HSE06 with spin-orbit coupling predicts that Si₃SbBr [P3m1, trigonal] has a computed E_g of 1.3 eV.

r²SCAN predicts that a (101̄)-oriented Ag₁₅Mg₈InGe₈Se₃₂ surface [P2, monoclinic] has an E_surf of 0.4 J m⁻².

GGA-PBEsol gives YbNi₄Si [Cmmm, orthorhombic] a modulus of elasticity in shear of 80 GPa and a tensile modulus of 207 GPa.

r²SCAN predicts that Ca15Eu(O2)16 [C2] (remark: the magnetic order is undecided) has a maximum on-site magnetic moment of 6.70 Bohr magnetons, a μ_0M_s of 0.14 T and a FM stabilisation energy against the most favourable competing order of 0.0 meV per magnetic atom.

r²SCAN predicts that SnGeSi₂ [I4̄2d, tetragonal] has a bulk modulus of 73 GPa.

r²SCAN gives BiScO₄ [I4₁/a, tetragonal] a cell volume per atom of 16 Å³ per atom.

r²SCAN gives Li₂CaMgAl₂N₄ [Pc, monoclinic] a bulk modulus of 113 GPa.

r²SCAN predicts that BaTiP₂ [P4/nmm, tetragonal] has a bulk modulus of 59 GPa.

r²SCAN gives ZnAl2GeP4 [I-4] a modulus of elasticity in shear of 53 GPa and a tensile modulus of 133 GPa.

GGA-PBEsol gives barium digermanide (BaGe₂) [P4₃32, cubic] a cell volume per atom of 27 Å³ per atom. Experiment gives BaGe2 (I41/amd) a volume of 27.76 Å³/atom (diffraction).

r²SCAN gives a (001)-oriented KHf₄Nb₂N₉ surface [C2, monoclinic] (remark: may be polar) an E_surf of 0.7 J m⁻².

HSE gives In₂Se₅ [P2₁2₁2₁, orthorhombic] a computed direct band gap of 1.91 eV.

r²SCAN gives a (100)-oriented TiNbGaGe₃ surface [C2, monoclinic] an E_surf of 1.5 J m⁻².

r²SCAN gives Ni5BeB2 [I4/mcm] a surface energy of the most stable facet and termination of 2.24 J m⁻² and a work function of the most stable termination of the lowest-energy surface of 4.76 eV.

r2SCAN+rVV10 gives the (40-1) surface of V7Te10 [C2/m] a WF of 4.9 eV.

r²SCAN predicts that Mg₂VO₃ [I4/mmm, tetragonal] has a modulus of elasticity in shear of 125 GPa and a tensile modulus of 303 GPa.

r²SCAN gives ZrOsP [P6̄2m, hexagonal] a net spin moment of 0.0 μB/atom.

r²SCAN predicts that Ti₄N₃ [C2/m, monoclinic] has a bulk modulus of 233 GPa.

r2SCAN+rVV10 predicts that Zn3Sn3As2P4 [I-42d] has a modulus of elasticity in shear of 41 GPa and a tensile modulus of 103 GPa.

r²SCAN predicts that NdZnAsO [P4/nmm, tetragonal] (gap: HSE06, wavelength: 589, thickness: 500) (remark: 4f levels left out) has a computed Kane energy parameter of the lowest vertical band-to-band transition of 0.00 eV.

r²SCAN gives LiInO2 [C2/m] a bulk modulus of 116 GPa.

r²SCAN predicts that zirconium silicon sulfide (ZrSiS) [P4/nmm, tetragonal] has a modulus of elasticity in shear of 93 GPa and a tensile modulus of 226 GPa.

r²SCAN predicts that a (111)-oriented PtCr₂O₆ surface [P4₂/mnm, tetragonal] has an E_surf of 1.5 J m⁻².

HSE predicts that LiCu2PS4 [I-42m] has a formation energy from the elements of -0.6 eV/atom.

r²SCAN gives Na₂TiTeO₆ [R3, rhombohedral] a bulk modulus of 88 GPa.

r2SCAN+rVV10 predicts that the (11-20) surface of Mg4Zn2As2Te3 [P63/mmc] has an E_surf of 0.7 J m⁻².

r²SCAN gives a (100)-oriented NaLiCa₂Lu₂Si₂O₈F₄ surface [P2₁, monoclinic] an E_surf of 0.8 J m⁻².

r²SCAN gives Ni₂IrPt [R3̄m, rhombohedral] a maximum on-site magnetic moment of 0.98 Bohr magnetons, a μ_0M_s of 0.00 T, a magnitude of the spin polarisation P at the Fermi energy of 0.00 % and a FM stabilisation energy against the most favourable competing order of -5 meV per magnetic atom.

r2SCAN+rVV10, against HSE06's band edges gives Si on As's site in MgGa2SnAs4 [I-42m] a depth of the deepest CTL from the closest band edge of 0.43 eV and a silicon acceptor ionization energy of 0.43 eV.

r²SCAN gives the (100) surface of HfTiAl2 [I4/mmm] an E_surf of 1.7 J m⁻².

r²SCAN gives the (331) surface of Ca2Pd6B [Fm-3m] a WF of 3.9 eV.

r²SCAN predicts that Nb₁₂N₁₃ [C2/m, monoclinic] has a formation energy from the elements of -1.3 eV/atom.